Computed values

Cm3TaO7 (space group Pnma) by DFT (r2SCAN) -> K0 130 GPa
yttrium dioxycarbonate (space group Cmcm) by r2SCAN+D4 -> K0 137 GPa
ilmenite-type manganese metagermanate (space group R-3) by r2SCAN+U -> K0 184 GPa
CsY4SnS4 (space group R-3m) by DFT (r2SCAN) -> K0 57 GPa
Li4Au (space group I4/m) by r2SCAN+rVV10 -> K0 31 GPa
CsTa26S4 (space group P4/mmm) by DFT (r2SCAN) -> K0 107 GPa
K2ZnO2 (space group Ibam) by r2SCAN+rVV10 -> K0 55 GPa
Zr4Co7Ga (space group R-3m) by DFT (r2SCAN) -> K0 152 GPa
Co5Al3Ge2 (space group R-3m) by DFT (r2SCAN) -> K0 188 GPa
strontium nickelate (space group P6_3/mmc) by r2SCAN+U -> K0 138 GPa
gamma-indium sesquiselenide by r2SCAN+rVV10 -> K0 28 GPa; vs observed: bulk modulus 28.2 GPa (powder, synchrotron X-ray diffraction to 3 GPa)
PbCu7W8O32 (space group P1) by r2SCAN+U -> K0 108 GPa